We ran HSEsol on As2Cd2CsK [P4mm] and found that its calculated Eg is 0.68 eV.
We ran GGA-PBEsol on AlGaPoSe4 [I-4] (remark: without LO-TO splitting) and found that its maximum zone-center phonon frequency (no LO-TO splitting) is 372 cm⁻¹.
We ran SCAN+rVV10 on Co2FeGa [Fm-3m] (+1.5% uniaxial strain along [111]) and found that its electronic density of states near the Fermi level (within about 0.2 eV) is 0.337 states/eV per atom, its mean Fermi velocity ⟨vF⟩ is 5.390 10⁵ m/s, its spin polarization P close to the Fermi level is 15.35 %, its largest local spin magnetic moment μ_spin is 2.885 μB, its E_strained − E_unstrained is 2.709 meV per atom and its uniaxial stress (tension positive) is 5.183 GPa.
We ran GGA-PBEsol on Sc6Sn2SiTe3 [C2/m] (at 2 GPa) and found that its lowest zone-center optical phonon frequency (negative if imaginary) is 64.45 cm⁻¹.
We ran rVV10 on Se2Te2VW [P3m1] and found that its elastic constant C13 is 13.03 GPa, its elastic constant C33 is 51.62 GPa, its elastic constant C44 is 10.48 GPa, its largest local spin magnetic moment μ_spin is 0.882 μB and its VRH Poisson's ratio is 0.260.
We ran MS-PBEl on TeSe2 [Cmmm] (remark: doubtful: it includes the strain energy of another functional's geometry) and found that its relative total energy (C2 phase taken as zero) is 61.74 meV per atom.
When GaHfRh4Zn2 [P4/mmm] is calculated with r²SCAN, the a-axis length is 4.292 Å, the unit cell dimension c is 6.165 Å, the mass per unit volume is 11.56 g/cc and the mean nearest-neighbour (NN) spacing is 2.621 Å.
We ran r²SCAN on Tl2H2I3Br [Fmm2] (+0.5% biaxial strain in the (001) plane) (remark: without LO-TO splitting) and found that its maximum zone-center phonon frequency (no LO-TO splitting) is 1253 cm⁻¹.
When InAlPSb [R3m] (on the lattice of GaAlPSb) is calculated with HSE, the calculated lowest direct band-gap energy E_dir is 0.461 eV.
Experiment gives N2SrTi (P4/nmm) a band gap of 1.63 eV (polycrystal, optical absorption edge). When N2SrTi [R-3m] is calculated with HSE (remark: doubtful), the calculated lowest direct band-gap energy E_dir is 1.557 eV.
When Ga2SrTe4 [I422] is calculated with r2SCAN+D3(BJ), the maximum phonon frequency at Γ (simulation cell) is 236.9 cm⁻¹.
We ran LAK on CaCu2Pt3 [P6/mmm] and found that its enthalpy of formation is -0.59 eV per atom.
We ran DFT-LDA on CaO4 [P2/m] and found that its electronic density of states near the Fermi level (within about 0.2 eV) is 0.789 states/eV per atom.
When F6TaZn [P312] is calculated with GGA-PBEsol (remark: doubtful: a missing or small moment may come from starting with too little spin, or none), the lowest zone-center optical phonon frequency (negative if imaginary) is 101.5 cm⁻¹.
We ran HSE on Y2IrSi [Amm2] (-2% uniaxial strain along [001]) (remark: without LO-TO splitting) and found that its maximum zone-center phonon frequency (no LO-TO splitting) is 338 cm⁻¹.
When CuNa2O2Rb [I4/mmm] is calculated with r²SCAN, the enthalpy of formation is -1.22 eV per atom.
When AgGaHg2Te4 [I-42m] is calculated with r²SCAN, the mean atomic volume is 33.0 Å³/atom.
We ran r2SCANh on BMg3N3 [P4/mmm] (+1% uniaxial strain along [001]) and found that its calculated Eg is 1.38 eV.
We ran r²SCAN on ordered CaSe0.8Te0.2 [I4/m] and found that its a-axis length is 9.525 Å, its unit cell dimension c is 6.043 Å, its mass per unit volume is 3.901 g/cc, its mean nearest-neighbour (NN) spacing is 2.943 Å, its distance from tellurium to the closest atom in its first coordination shell is 3.022 Å and its distance from Te to its farthest first-shell neighbor is 3.120 Å.
When Ga2Al2N3As [Cmm2] (on the lattice of Ga2Al2N3P) is calculated with r²SCAN (remark: doubtful: the gap is so narrow that the bands may be crossed or inverted), the calculated Eg is 0.03 eV.
We ran r²SCAN on AlCuNi2 [I-4m2] and found that its a-axis length is 3.569 Å, its unit cell dimension c is 7.097 Å, its mass per unit volume is 7.637 g/cc and its mean nearest-neighbour (NN) spacing is 2.517 Å.
We ran r²SCAN on ZrTa [P4/nmm] and found that its e-ph resistivity at 300 K (I ∥ ab) is 34.45 micro-ohm cm, its e-ph resistivity at 300 K (I ∥ c) is 65.75 micro-ohm cm, its λep is 1.105 and its 300 K electron mean free path is 1.953 nm.
We ran HSE on BiCdCl6In [P312] and found that its elastic constant C33 is 13.64 GPa, its elastic constant C44 is 4.83 GPa, its VRH Poisson's ratio is 0.345, its longitudinal acoustic velocity (polycrystalline average) is 2.446 km s⁻¹, its vt (polycrystal) is 1.190 km s⁻¹ and its θD from the mean sound velocity is 123.9 K.
When In2N3Sc [P-3m1] (-1.5% biaxial strain in the (0001) plane) is calculated with r2SCAN+rVV10, the mean atomic volume is 11.9 Å³/atom.